* Mo<sub>5</sub>Si<sub>2</sub>N<sub>8</sub> (#187): r2SCAN E<sub>f</sub> -0.77 eV/atom
* Y<sub>2</sub>Pd<sub>6</sub>H (#225): r2SCAN E<sub>f</sub> -0.82 eV/atom
* TlBi(AsO<sub>4</sub>)<sub>2</sub> (#82), (0 0 1) slab: band alignment in G0W0 (on r²SCAN's bands) E<sub>vac</sub> − E<sub>VBM</sub> at the G0W0 level 8.62 eV, G0W0 electron affinity 5.64 eV
* RbAlO<sub>2</sub> (#122): r2SCAN hole self-trapping energy 0.58 eV, hole polaron level depth (ε<sub>pol</sub> − E<sub>VBM</sub>) 1.63 eV
* ScPt<sub>2</sub>Sn (#225): r2SCAN D<sub>calc</sub> 12.98 g/cm3, E<sub>compound</sub> − E<sub>competing</sub> phases 97 meV atom⁻¹, atomization energy per atom 5.59 eV/atom, total density of states (TDOS) at E<sub>F</sub> 0.47 per eV per atom
* ZrOSe (#129): r2SCAN D<sub>calc</sub> 6.86 g/cm3, atomization energy per atom 6.28 eV/atom
* NbIrGe (Pnma), compare: structure: RPBE volume V from the Hammer–Hansen–Nørskov functional (RPBE) 16.09 Å³/atom, energy of formation E<sub>f</sub> at the RPBE level -0.508 eV/atom [observed: volume = 15.52 Å³/atom (diffraction)]
* KBaPt<sub>2</sub> (#59): PBE V/N 31.6 Å³/atom
* Si: the Si(001) surface with 2 F added, structure 4a92a6: r2SCAN energy referenced to the starting point -0.40 eV
* Zr<sub>4</sub>Cu<sub>7</sub>Al<sub>4</sub> (#6): r2SCAN E<sub>f</sub> -0.34 eV/atom
* Ca2(BF4)F3 (C2/m): a calculation of Ce³⁺'s light (PBEsol ΔSCF and a learned potential's force constants) width of each of the two Ce³⁺ emission bands at 300 K 208 meV
* NiRhP (P4/nmm): r²SCAN+rVV10 E<sub>f</sub> -0.72 eV/atom